## ScMnSi in P-62m, hexagonal
DFT-r2SCAN results
bulk modulus: 97 GPa

## CsRbC2O4 in P21/c
r2SCAN+rVV10 results
bulk modulus: 28 GPa

## scheelite-type CaMoO4 in I41/a
r2SCAN+U results
bulk modulus: 85 GPa
observed: bulk modulus = 81 GPa (powellite, single crystal, 298 K, adiabatic)

## AgCu₃O₄ in Cmmm, orthorhombic
DFT-r2SCAN results
bulk modulus: 149 GPa

## RbCuZrS3 in P21/m
DFT-r2SCAN results
bulk modulus: 41 GPa

## ZrVSi in P4/nmm
DFT-r2SCAN results
bulk modulus: 153 GPa

## Mg2TaN3 in P21/c
DFT-r2SCAN results
bulk modulus: 179 GPa

## KNbO₂ in R3m, rhombohedral
DFT-r2SCAN results
bulk modulus: 151 GPa

## AcAlN₂ in Pmmn, orthorhombic
DFT-r2SCAN results
bulk modulus: 160 GPa

## Re₂P in Pnma, orthorhombic
DFT-r2SCAN results
bulk modulus: 316 GPa
observed: bulk modulus = 304 GPa (powder)

## Gd₁₂Ga₄O₂₃ in Pm, monoclinic
DFT-r2SCAN results
bulk modulus: 135 GPa

## chalcopyrite CuGaTe2 in I-42d
r2SCAN+rVV10 results
bulk modulus: 58 GPa
observed: bulk modulus = 44 GPa (chalcopyrite)

## SrRh2P4 in I4/mmm
DFT-r2SCAN results
bulk modulus: 125 GPa

## La₂BiSb in P4/mmm, tetragonal
DFT-r2SCAN results
bulk modulus: 53 GPa

## Ho₆AsP₄ in Cmcm, orthorhombic
DFT-r2SCAN results
bulk modulus: 84 GPa

## Y₂Hf₂N₃ in C2/m, monoclinic
DFT-r2SCAN results
bulk modulus: 166 GPa